{"compound": "Ba2CsF5", "space_group": "I4/mmm, #139", "method": "WC", "lowest zone-center optical phonon frequency (negative if imaginary) [cm-1]": -76.24}
{"compound": "BiAlO3", "space_group": "P4mm", "system": "at 10 GPa", "method": "HSE", "cell volume per atom [A^3/atom]": 10.4}
{"compound": "Ba2SrIn2As4", "space_group": "C2/m", "method": "r2SCAN+D3(BJ)-ATM+SOC", "remark": "doubtful: it includes the strain energy of another functional's geometry", "ΔHf [eV atom⁻¹]": -1.07}
{"compound": "pentacopper silicide", "space_group": "P-62m, #189", "system": "-3% [11-20] uniaxial strain, lateral dimensions fixed", "method": "GGA-PBEsol", "mean density of states in a window of roughly ±0.2 eV centred on EF [states/eV per atom]": 0.295, "E_strain [meV/atom]": 8.363, "uniaxial tensile stress (negative in compression) [GPa]": -7.892}
{"compound": "tetragonal strontium titanate", "space_group": "I4/mcm, #140", "system": "shear strain of +1.2% between the [110] and [001] directions", "expt.": "unstrained SrTiO3 (cubic perovskite, Pm-3m): highest zone-centre phonon = 546.1 cm⁻¹ (single crystal, 300 K, FTIR reflectivity)", "method": "GGA-PBEsol", "remark": "without LO-TO splitting", "highest phonon wavenumber at q = 0 (without LO–TO splitting) [cm-1]": 820}
{"compound": "Ga2N2TaTi3", "space_group": "P3m1, #156", "method": "MACE-MPA-0 (machine-learned potential)", "lowest zone-center optical phonon frequency (negative if imaginary) [cm-1]": 72.98}
{"compound": "ZrNiCuAl", "space_group": "F-43m", "system": "+1.5% biaxial strain in the (001) plane", "method": "r²SCAN", "mean density of states in a window of roughly ±0.2 eV centred on EF [states/eV per atom]": 0.430, "Fermi velocity averaged over the Fermi surface [10⁵ m/s]": 3.787, "E_strain [meV/atom]": 3.404, "average in-plane stress (σxx + σyy)/2 (tensile > 0) [GPa]": 2.689}
{"compound": "F6NiW", "space_group": "R-3, #148", "method": "rev-vdW-DF2", "remark": "doubtful: it includes the strain energy of another functional's geometry", "ΔHf [eV atom⁻¹]": -2.18}
{"compound": "TiFe2Ga", "space_group": "Fm-3m", "method": "DFT-LDA", "mean density of states in a window of roughly ±0.2 eV centred on EF [states/eV per atom]": 0.961, "Fermi velocity averaged over the Fermi surface [10⁵ m/s]": 1.998, "spin polarisation in the vicinity of the Fermi level [%]": -61.48, "maximum site-projected spin moment [Bohr magnetons]": 0.466}
{"compound": "BaCaF4", "space_group": "I4_1/amd, #141", "method": "optB86b-vdW", "remark": "doubtful: it includes the strain energy of another functional's geometry", "ΔHf [eV atom⁻¹]": -4.05}
{"compound": "MgRuY2", "space_group": "P4/mmm, #123", "method": "DFT-LDA", "cell volume per atom [A^3/atom]": 22.5}
{"compound": "Hg4MgSTe4", "space_group": "I-4m2, #119", "system": "-1.5% biaxial strain parallel to (001)", "method": "N12", "cell volume per atom [A^3/atom]": 32.5}
{"compound": "Ag2MgSiTe4", "space_group": "I-42m, #121", "system": "-3% biaxial strain in (100), no Poisson relaxation", "method": "HSE", "lowest zone-center optical phonon frequency (negative if imaginary) [cm-1]": 24.49}
{"compound": "Ta3W2Zr", "space_group": "P4/mmm, #123", "method": "rev-vdW-DF2", "mean density of states in a window of roughly ±0.2 eV centred on EF [states/eV per atom]": 0.967}
{"compound": "AlAuSSe", "space_group": "Pm, #6", "method": "HSE06+D3(BJ)", "ΔHf [eV atom⁻¹]": -0.40}
{"compound": "CdCs2Se2", "space_group": "Ibam, #72", "method": "SCAN+rVV10", "remark": "doubtful", "harmonic average of the effective mass of holes over crystal directions [m_e]": 1.530}
{"compound": "CaCr4MnSe8", "space_group": "F-43m, #216", "system": "+1% [111] uniaxial strain, lateral dimensions fixed", "method": "r2SCAN+rVV10", "maximum site-projected spin moment [Bohr magnetons]": 4.484}
{"compound": "CuLuO2Y", "space_group": "I4mm, #107", "method": "optPBE-vdW", "mean density of states in a window of roughly ±0.2 eV centred on EF [states/eV per atom]": 0.230}
{"compound": "Hf2SSe5Zr", "space_group": "Cm, #8", "system": "+1% biaxial strain parallel to (001)", "method": "r2SCAN+D3(BJ)", "E_strain [meV/atom]": 2.248, "average in-plane stress (σxx + σyy)/2 (tensile > 0) [GPa]": 1.422}
{"compound": "Cd5PbS4Te2", "space_group": "P1, #1", "method": "r²SCAN", "bulk elastic modulus [GPa]": 40}
{"compound": "MnCoIrSn", "space_group": "Pmmm", "method": "GGA-PBEsol", "cell volume per atom [A^3/atom]": 14.2}
{"compound": "NbScSn", "space_group": "P4/nmm, #129", "system": "with the lattice vectors of ScNbGe", "method": "PBEsol+DMFT", "largest screened d-shell local moment in the paramagnetic phase [Bohr magnetons]": 0.135, "maximum equal-time d-shell moment [Bohr magnetons]": 1.730, "quasiparticle mass enhancement factor m*/mb": 1.045}
{"compound": "TaIrNiZn", "space_group": "I-4m2", "method": "GGA-PBEsol", "remark": "doubtful", "phonon-limited in-plane resistivity ρab at 300 K [μΩ-cm]": 38.61, "c-axis ρe-ph at 300 K [μΩ-cm]": 55.53, "e-ph coupling constant": 0.095, "conduction-electron mean free path at 300 K [nm]": 23.59}
{"compound": "gold diantimonide", "space_group": "Pnnm, #58", "expt.": "AuSb2 (Pa-3): band gap = 0 eV (a metal, no gap)", "method": "AM05", "theoretical bandgap [eV]": 0.00}